DFT results

According to SevenNet-0+D3(BJ) (machine-learned potential), CdInAsTe [R3m] has a volume of 31.4 Å^3/atom. At the MACE-MPA-0 (machine-learned potential) level, HgZn3S2Se2 [R3m] shows a lowest zone-centre optic mode frequency (negative when imaginary) of 24.26 cm⁻¹. According to r2SCAN, Hf2InTe4 [P2/m] has a shortest bond length from In to its first coordination sphere of 3.375 Å and a longest center-to-vertex distance in the In coordination polyhedron of 3.454 Å. At the PBEsol+DMFT level, tetragonal CoNi$_5$ [P4/mmm] (+1.5% equibiaxial strain in (001)) shows a max. long-lived d moment (PM state) of 1.150 Bohr magnetons, a highest instantaneous on-site magnetic moment of the d electrons of 1.717 Bohr magnetons and a ratio of the quasiparticle effective mass to the band mass of 2.392. At the TM level, tetragonal TiNbCo$_4$Ag$_2$ [P$\bar{4}$m2] shows a density of electronic states g(E) within roughly 0.2 eV on either side of the Fermi level of 0.481 states/eV per atom, a spin polarization near the Fermi level of -76.00 % and a maximum local spin moment of 0.489 Bohr magnetons. At the PET-MAD-S 1.6 (machine-learned potential) level, hexagonal ScAuGa [P$\bar{6}$m2] shows a Hill-averaged shear modulus G$_H$ of 43.11 GPa, a modulus of elasticity (Hill average) of 112.6 GPa, an elastic stiffness c11 of 181.4 GPa, an elastic stiffness c12 of 100.0 GPa, an elastic stiffness c13 of 57.55 GPa and an elastic stiffness c33 of 118.4 GPa. At the BEEF-vdW level, monoclinic La$_4$AgAuPb$_4$ [Cm] shows a density of electronic states g(E) within roughly 0.2 eV on either side of the Fermi level of 0.813 states/eV per atom. According to PBEsol, β-Mn-type Mo$_3$Al$_2$C (under uniaxial strain of +1.6% in the [111] direction, other dimensions fixed) has a density of electronic states g(E) within roughly 0.4 eV on either side of the Fermi level of 0.678 states/eV per atom, an energy relative to the unstrained structure of 3.920 meV atom⁻¹ and a stress along the uniaxial loading direction (positive for tension) of 6.099 GPa. At the PBEsol level, monoclinic Sc$_4$PAsBi$_2$ [P2/m] (-2% equibiaxial strain in (010)) shows a volume of 21.8 Å^3/atom. According to PET-OMat-S (machine-learned potential), monoclinic Mn$_4$OsGa [C2/m] has an E$_f$ of -0.01 eV per atom. At the r2SCAN+D4 level, C5H8NO3PS [P21/c] (remark: doubtful) shows an average electron effective mass of 8.18 mₑ. At the vdW-DF2 level, rhombohedral SrZnO$_2$ [R$\bar{3}$m] (+1% equibiaxial strain in (10$\bar{1}$0)) shows a hole conductivity effective mass (directional harmonic mean) of 1.473 mₑ, an energy relative to the unstrained structure of 1.700 meV atom⁻¹ and a mean in-plane stress σ$_∥$ (positive = tensile) of 1.289 GPa. According to HSE06, rhombohedral CuIn$_2$Bi [R3m] (-1.2% equibiaxial strain in (0001)) has a density of electronic states g(E) within roughly 0.2 eV on either side of the Fermi level of 0.366 states/eV per atom and an average v$_F$ of 10.47 10⁵ m/s. According to TM, Ta2TiMoSi4 [Pmm2] (-0.5% uniaxial strain along [010]) has a calculated band-gap energy of 0.00 eV. At the TM level, trigonal SrMgAg$_2$In$_2$ [P$\bar{3}$m1] shows an E$_f$ of -0.24 eV per atom. According to PET-OMat-S (machine-learned potential), hexagonal BaHfSe$_3$ [P6$_3$/mmc] has a volume of 28.9 Å^3/atom. According to HSE06, ZrLiGe [I4/mmm] has a calculated band-gap energy of 0.00 eV. At the MACE-MPA-0 (machine-learned potential) level, rhombohedral Mg$_2$NiGaO$_6$ [R3] (+0.5% equibiaxial strain in (0001)) shows a volume of 10.0 Å^3/atom. At the LDA level, TiRh4In3 [I4/mmm] shows a density of electronic states g(E) within roughly 0.2 eV on either side of the Fermi level of 0.463 states/eV per atom. At the r2SCAN level, wolframite-type GaTaO4 [P2/c] (+3% biaxial strain in the (001) plane, other dimensions held) shows a mean in-plane stress σ$_∥$ (positive = tensile) of 13.18 GPa. According to EAM (force field), tetragonal TaW$_5$Mo$_4$ [P4/mmm] (+1.5% equibiaxial strain in (001)) has an energy relative to the unstrained structure of 10.98 meV atom⁻¹ and a mean in-plane stress σ$_∥$ (positive = tensile) of 7.221 GPa. According to PBEsol, beta-tridymite SiO2 [P63/mmc] (+3.6% shear strain between [1-100] and [0001]) has an average electron effective mass of 0.58 mₑ. In experiments on SiO2 (amorphous), the electron mass is 0.5 m_e (film, tunnelling effective mass, thermally grown thin oxide, Fowler-Nordheim tunnelling). According to PBEsol, hexagonal CaPdAs [P$\bar{6}$m2] has an elastic stiffness c13 of 53.41 GPa, an elastic stiffness c33 of 55.84 GPa, an elastic stiffness c44 of 32.95 GPa, a Poisson's ratio (Hill) of 0.317, a longitudinal sound speed in the polycrystalline material of 4.327 km/s and a polycrystalline transverse sound velocity of 2.241 km/s. According to PBEsol, rock-salt YSb has a volume of 28.6 Å^3/atom. In the lab, it shows a volume of 29.28 Å³/atom (diffraction).